Simulation summary

PBE+D3(BJ) predicts that the (0001) surface of InAlTe3 (space group R-3) (19.5 Å film) has an ionisation energy of 5.3 eV.

DFT-LDA predicts that a sheet of 1T-HfSe2 (space group P-3m1) (2 layers) has an ionisation energy of 5.7 eV.

vdW-DF2 predicts that the (10-10) surface of wurtzite GaN (space group P63mc) (11.0 Å film) has an ionisation energy of 5.9 eV. Experiment gives GaN (P63mc) an ionisation energy of 7.5 eV (p-type; sum of electron affinity and band gap).

DFT (r2SCAN) predicts that sodium yttrium tetrafluoride(11-20) surface (space group R-3m, rhombohedral) (7.7 Å film) has an ionisation energy of 7.8 eV.

PW91 predicts that ordered Ge0.5Si0.5O2(100) surface (space group Cmmm, orthorhombic) (12.3 Å film) has an ionisation energy of 8.1 eV.

revPBE+D3(BJ) gives Ca3 S1 Se2(11-20) surface (space group P-6m2, hexagonal) (6.1 Å film) an ionisation energy of 4.4 eV.

B3LYP predicts that Al2 As1 Bi1(11-20) surface (space group P3m1, trigonal) (8.6 Å film) has an ionisation energy of 5.2 eV.

DFT (PBEsol) predicts that the (101) surface of SrCaF4 (space group P4/mmm) (6.5 Å film) has an ionisation energy of 7.7 eV.

revTPSS gives an atomically thin sheet of ordered In0.75Ga0.25Se0.75Te0.125S0.125 (remark: doubtful) an ionisation energy of 5.8 eV.

DFT (PBEsol) predicts that the (11-20) surface of Cd2Hg2SeTe3 (space group P3m1) (4.5 Å film) has an ionisation energy of 5.4 eV.

RPBE predicts that Al1 In1 N6 Sc4(010) surface (space group Cmmm, orthorhombic) (13.4 Å film) has an ionisation energy of 3.6 eV.

PBE+D3(BJ) predicts that an atomically thin sheet of Hf2 S6 Zr1 (space group P-31m, trigonal) (1 layer) has an ionisation energy of 6.3 eV.

PBE0@PBE predicts that Ge1 N4 Si2(010) surface (space group P2_1/m, monoclinic) (4.5 Å film) has an ionisation energy of 7.2 eV.

DFT-LDA gives a sheet of MoSeTe (space group P-3m1) (2 layers) an ionisation energy of 4.4 eV.

DFT (r2SCAN) predicts that the (110) surface of zinc-blende GaP (space group F-43m) (11.5 Å film) has an ionisation energy of 5.6 eV. In experiments on it, the ionisation energy is 5.95 eV ((110) face).

hybrid DFT (HSE06) predicts that ordered In0.2Al0.8P0.6As0.4(010) surface (space group Cm, monoclinic) (6.0 Å film) has an ionisation energy of 5.9 eV.

DFT-LDA predicts that Al2 N1 P1(11-20) surface (space group P3m1, trigonal) (3.5 Å film) has an ionisation energy of 5.9 eV.

DFT (r2SCAN) gives Ca1 Cd1 Ge1 P2(11-20) surface (space group P6_3mc, hexagonal) (5.9 Å film) an ionisation energy of 4.8 eV.

DFT-LDA predicts that an atomically thin sheet of Cd1 Cl6 Si1 (space group R3, rhombohedral) (2 layers) (remark: doubtful) has an ionisation energy of 7.7 eV.

DFT (PBEsol) gives the (100) surface of ZnSb2O6 (space group P42/mnm) (7.0 Å film) an ionisation energy of 8.1 eV.

revPBE predicts that zirconium oxide(100) surface (space group P4_2/nmc, tetragonal) (5.4 Å film) has an ionisation energy of 4.8 eV.

hybrid DFT (HSE06) predicts that an atomically thin sheet of Cr1 Ge1 Te3 (space group R-3, rhombohedral) (1 layer) has an ionisation energy of 5.2 eV.

DFT (PBE) predicts that A-type yttrium(III) oxide(11-20) surface (space group P-3m1, trigonal) (3.7 Å film) has an ionisation energy of 4.6 eV.

revPBE+D3(BJ) gives an atomically thin sheet of ordered Sn0.5Ge0.5Se2 (space group P2/m, monoclinic) (2 layers) an ionisation energy of 5.8 eV.